| crystal | symmetry | system | lab value | method | remark | result |
|---|---|---|---|---|---|---|
| ordered AlP0.25As0.5Sb0.25 | Amm2, no. 38 | neutral aluminum monovacancy (next to 2 As and 2 P), supercell size: 32 atoms, reference: pure elements | - | r²SCAN+D3(BJ)-ATM | doubtful: it includes the strain energy of another functional's geometry | formation energy 4.6 eV |
| ordered Ga0.5Al0.5As | P-3m1, no. 164 | - | - | MACE-MPA-0 (machine-learned potential) | - | formation energy -0.1 eV per atom |
| SiO2 | I-42d | Ga substituting for Si, 1 in 16 | - | rev-vdW-DF2 | - | net spin moment of the cell 1 μB; largest spin moment on one atom 0.119 μB |
| CV2 | P-3m1, no. 164 | magnesium-for-vanadium substitution, on 1 of 18 sublattice sites | - | HSE06 | doubtful: the average over energy may be far from the value at the Fermi level itself, and can even change the other way | density of states within about 0.4 eV of the Fermi level 0.334 states/eV per atom |
| ordered Cd0.6Zn0.4S0.2Se0.8 | R3m, no. 160 | - | - | PBEsol | - | lowest optical phonon at the zone centre (negative if imaginary) 25.75 cm⁻¹ |
| PdNb2S4Se2 | C2/m | sheet, 2 layers | - | vdW-DF3-opt2 | - | density of states within about 0.2 eV of the Fermi level 0.174 states/eV per atom |
| Fe3Co2Pd | P4/mmm | - | - | MACE-MPA-0 (machine-learned potential) | - | shear modulus (Hill average) 68.70 GPa; Young's modulus (Hill average) 182.8 GPa; elastic constant C11 244.3 GPa; elastic constant C12 121.7 GPa; elastic constant C13 168.2 GPa; elastic constant C33 217.8 GPa |
| Rh2SrO6 | P-31m, no. 162 | - | - | r²SCAN+D3(BJ)-ATM | - | density of states within about 0.2 eV of the Fermi level 0.488 states/eV per atom; spin polarisation near the Fermi level -90.89 %; largest spin moment on one atom 0.918 μB |
| AuK5O2Te | P4/mmm, no. 123 | neutral tellurium monovacancy, supercell size: 36 atoms, reference: pure elements | - | PBEsol | - | formation energy 3.7 eV |
| InNH5OF4 | P-1, no. 2 | - | - | evGW0@r²SCAN | - | calculated widest gap near the Fermi level 9.098 eV; calculated gap between filled and empty levels 9.098 eV |
| rocksalt BiPu | - | tungsten-for-plutonium substitution, on 1 of 16 sublattice sites | - | PBEsol | - | lattice constant a 6.263 Å; mean distance from the doped site to its 6 nearest neighbours 2.935 Å; change in volume per atom -1.905 % |
| Sn2Ag5 | P-1, no. 2 | zinc-for-silver substitution (next to 8 Ag and 4 Sn), on 1 of 20 sublattice sites | - | PBEsol | - | substitution energy 0.1 eV |
| NbRbS3 | Cmc21, no. 36 | (010) surface, film thickness 18.2 Å | - | HSEsol | - | calculated band gap 0.4 eV |
| V3Al | Pm-3n | In substituting for Al, 1 in 8 | - | PBEsol | - | density of states within about 0.4 eV of the Fermi level 1.440 states/eV per atom |
| UFe4Al8 | C2/m | - | UFe4Al8 (I4/mmm): ordered moment = 1.08 μB (for Fe, the antiferromagnetic component of a canted Fe moment, at 4.2 K, by neutron diffraction, on a single crystal) | r2SCAN | - | density of states within about 0.4 eV of the Fermi level 0.608 states/eV per atom; spin polarisation near the Fermi level -12.30 %; largest spin moment on one atom 1.939 μB |
| Ni3Co2 | I4/mmm, no. 139 | - | - | PBEsol+DMFT | - | largest lasting moment of a d shell in the paramagnet 1.050 μB; largest instantaneous moment of a d shell 1.677 μB; mass enhancement of the quasiparticles 2.428 |
| Cu2Pd5NiPt4 | I4/mmm, no. 139 | - | - | MACE-MPA-0 (machine-learned potential) | - | volume 15 Å³ per atom |
| Sc2ZrIn | I-4m2 | - | - | r2SCAN | - | volume 23 Å³ per atom |
| ordered MoS0.5Se1.5 | P3m1, no. 156 | neutral selenium monovacancy (site 3 of 3), supercell size: 24 atoms, reference: pure elements | - | r²SCAN+rVV10 | doubtful: it includes the strain energy of another functional's geometry | formation energy 3.1 eV |
| Zr3Hf2N4 | P-3m1, no. 164 | (10-10) surface, film thickness 8.3 Å | - | BEEF-vdW | - | density of states within about 0.2 eV of the Fermi level 0.571 states/eV per atom |
| Mo8Ta3 | C2/m, no. 12 | niobium-for-tantalum substitution (site 2 of 2), on 1 of 9 sublattice sites | - | rev-vdW-DF2 | - | density of states within about 0.4 eV of the Fermi level 0.503 states/eV per atom |
| Sc2C | P-3m1 | W substituting for Sc, 1 in 18 | - | r²SCAN+SOC | - | substitution energy 1.3 eV |
| La2O3 | Pnma, no. 62 | - | La2O3 (Ia-3): volume = 18.62 Å³/atom (diffraction) | HSE06 | - | volume 16 Å³ per atom |
| InSeO3F | P-1, no. 2 | (001) surface, film thickness 13.1 Å | - | WC | - | electron affinity 3.9 eV |
| ordered Mg0.5Hg4.5BeS3Te3 | Cm, no. 8 | - | - | r²SCAN+D3(BJ) | - | volume 28 Å³ per atom |
| InPd2RhSc4 | R-3m, no. 166 | zinc-for-palladium substitution, on 1 of 8 sublattice sites | - | PBEsol | - | density of states within about 0.4 eV of the Fermi level 0.670 states/eV per atom |
| Y2Pt3PdGa2 | P3m1 | - | - | r²SCAN+rVV10 | - | density of states within about 0.4 eV of the Fermi level 0.470 states/eV per atom |
| RuTi2B2 | P4/mbm, no. 127 | (100) surface, film thickness 11.6 Å | - | r2SCAN | - | density of states within about 0.2 eV of the Fermi level 0.573 states/eV per atom |
| InSc2YN4 | Imma, no. 74 | (110) surface, film thickness 6.9 Å | - | PBEsol | - | electron affinity 2.6 eV |
| HgCd2Se2Te | P3m1, no. 156 | (11-20) surface, film thickness 4.4 Å | - | HSE06 | - | electron affinity 3.5 eV |
| IrCo2AgAl4 | R-3m | (11-20) surface, 8.4 Å film | - | SevenNet-l3i5 (machine-learned potential) | - | surface energy 1.4 J/m² |
| ordered Hf0.75Ti0.25S1.75Se0.25 | Cm, no. 8 | neutral sulfur monovacancy (site 6 of 7), supercell size: 36 atoms | - | HSE06+D3(BJ) | doubtful | calculated widest gap near the Fermi level 1.116 eV |